DFT results

Q: What does DFT (PBEsol) give for InAl3P2SbAs (Cm) (-2% biaxial strain in the (100) plane)?
A: The hole mass (harmonic mean over directions) is 0.235 m_e, the energy relative to the unstrained cell is 9.567 meV/atom and the mean in-plane stress, positive in tension is -3.147 GPa.

Task: estimate the PET-OMAD-S (machine-learned potential) result for Ga2AlAs2P (P3m1).
Answer: shear modulus (Hill average) 37.91 GPa, Young's modulus (Hill average) 96.13 GPa, elastic constant C11 124.0 GPa, elastic constant C12 48.87 GPa, elastic constant C13 31.98 GPa and elastic constant C33 147.4 GPa

Q: What does DFT (r2SCAN) give for hexagonal Cu6InSn (P-6m2)?
A: The energy of formation is 0.00 eV per atom.

Task: estimate the DFT (PBEsol) result for Ti3Nb2V2N7 (R3m) (+1.5% biaxial strain in the (0001) plane) (remark: doubtful).
Answer: energy relative to the unstrained cell 6.197 meV/atom

Task: estimate the DFT (r2SCAN) result for Pb2Cd3SeTe4 (I4mm) (at 4.5 GPa).
Answer: volume 27.7 Å³ per atom

Q: What does DFT (PBEsol) give for Ir2AgCuAl6 (P3m1)?
A: The energy of formation is -0.46 eV per atom.

Q: What does DFT (r2SCAN) give for HfCo4Ge6 (I-42m) (+1% uniaxial strain along [110], other dimensions held)?
A: The mean distance to the nearest neighbour is 2.345 Å, the shortest distance from Hf to its first shell of neighbours is 2.784 Å and the longest distance from Hf to its first shell of neighbours is 3.473 Å.

Q: What does hybrid DFT (HSE06) give for trigonal GeO6TaY (P312) (under biaxial strain of -2% in the (0001) plane)?
A: The computed smallest direct gap is 5.500 eV and the median energy of the optical transitions is 11.06 eV.

Q: What does B3LYP give for NaBaLaBr6 (P3)?
A: The computed smallest direct gap is 5.228 eV.

Q: What does DFT (PBEsol) give for VCr2 (P21/m)?
A: The density of states within about 0.2 eV of the Fermi level is 0.608 states/eV per atom.

Q: What does PET-OMAD-S (machine-learned potential) give for Ir4Rh4Zn4Al3Ge (P-42m)?
A: The shear modulus (Hill average) is 97.28 GPa, the Young's modulus (Hill average) is 252.6 GPa, the elastic constant C11 is 311.0 GPa, the elastic constant C12 is 156.2 GPa, the elastic constant C13 is 156.8 GPa and the elastic constant C33 is 315.4 GPa.

Q: What does MACE-MPA-0 (machine-learned potential) give for cubic PuSi3 (Pm-3m) (remark: not the ground state)?
A: The lowest optical phonon at the zone centre (negative if imaginary) is -34.03 cm⁻¹.

Q: What does hybrid DFT (HSE06) give for rhombohedral EuNi4Sb2 (R-3m)?
A: The density of states within about 0.2 eV of the Fermi level is 0.333 states/eV per atom, the spin polarisation near the Fermi level is -2.04 % and the largest spin moment on one atom is 6.949 μB.

Q: What does DFT (PBEsol) give for Ti2RuC (P63/mmc)?
A: The density is 7.046 g/cm³, the mean distance to the nearest neighbour is 2.237 Å, the lattice constant a is 2.954 Å, the lattice constant c is 13.03 Å and the mean distance from the Ru site to its 12 nearest neighbours is 2.805 Å.

Task: estimate the DFT (PBEsol) result for triclinic AsBiSb2Sn2Zn2 (P1) (under uniaxial strain of +2.4% in the [001] direction).
Answer: longest distance from Sn to its first shell of neighbours 2.909 Å and mean transverse strain -0.663 %

Task: estimate the hybrid DFT (HSE06) result for tetragonal Pt2SeTe (P4/mmm).
Answer: computed band gap 0.00 eV

Q: What does r2SCAN+D3(BJ) give for monoclinic C4H6As10 (P21/c) (pressurized to 0.5 GPa)?
A: The computed band gap is 0.32 eV.

Q: What does mTASK give for trigonal InO3Sn (P-31m) (under biaxial strain of -1.6% in the (0001) plane)?
A: The median energy of the optical transitions is 8.386 eV.

Task: estimate the DFT-LDA result for orthorhombic Ag2IrMo2Pt3 (Pmm2).
Answer: density of states within about 0.2 eV of the Fermi level 0.957 states/eV per atom

Task: estimate the hybrid DFT (HSE06) result for monoclinic Co3Mo4NiRh8 (Cm) (under biaxial strain of -1% in the (010) plane).
Answer: computed band gap 0.00 eV

Task: estimate the HLE17 result for Sr2BiSbO6 (R-3).
Answer: onset of strong absorption (10 per μm) 3.266 eV, reflectance at 589 nm 14.14 %, refractive index at 589 nm 2.205, extinction coefficient at 589 nm 0.000, refractive index at 193 nm 2.018 and extinction coefficient at 193 nm 0.898

Q: What does rVV10 give for triclinic C20H8Cl2Mn2O8S2 (P-1)?
A: The volume is 13.0 Å³ per atom.
Experimentally, it has a volume of 13.38 Å³/atom (133 K, diffraction).

Task: estimate the DFT (PBEsol) result for tetragonal PdSc5Si4 (P4/mmm) (remark: doubtful: the cell's symmetry or starting geometry may have kept it from a lower structure).
Answer: lattice constant a 3.461 Å and lattice constant c 14.48 Å

Task: estimate the PET-OMat-S+D3(BJ) (machine-learned potential) result for rhombohedral Ga2SSe (R3m).
Answer: volume 23.0 Å³ per atom

Q: What does DD-r2SCANH give for orthorhombic O3PbZr (Amm2) (uniaxial [001] strain of +1.5%, laterally clamped)?
A: The computed smallest direct gap is 4.622 eV.

Q: What does DFT-LDA give for tetragonal CdMnS2 (P-4m2) (in the MnCoS2 lattice)?
A: The density of states within about 0.2 eV of the Fermi level is 0.911 states/eV per atom, the mean Fermi velocity is 2.298 10⁵ m/s, the spin polarisation near the Fermi level is -30.39 % and the largest spin moment on one atom is 3.060 μB.

Task: estimate the DFT (r2SCAN) result for monoclinic GePd2SiTi2 (P21/m) (pressurized to 8 GPa).
Answer: volume 14.5 Å³ per atom

Task: estimate the DFT (r2SCAN) result for Co2Ir3Al4 (Pmmm).
Answer: net moment 0.51 μB per atom

Q: What does DFT (r2SCAN) give for Ni3Pd2Al (C2/m)?
A: The mean distance from the Pd site to its 14 nearest neighbours is 2.700 Å.

Task: estimate the MACE-MPA-0 (machine-learned potential) result for orthorhombic GeSiTaZr (Pmmm).
Answer: shear modulus (Hill average) 55.86 GPa, Young's modulus (Hill average) 148.8 GPa, Poisson's ratio (Hill average) 0.332, longitudinal speed of sound in a polycrystal 5.009 km/s, transverse speed of sound in a polycrystal 2.514 km/s and elastic Debye temperature 323.2 K

Task: estimate the hybrid DFT (HSE06) result for TiO2 (Fd-3m).
Answer: computed smallest direct gap 4.867 eV
As measured, TiO2 (anatase, I41/amd) has a smallest direct gap of 3.98 eV (experiment quoted from earlier work).

Q: What does mBJ give for tetragonal CoH5Sr2 (I4mm)?
A: The hole mass (harmonic mean over directions) is 1.799 m_e.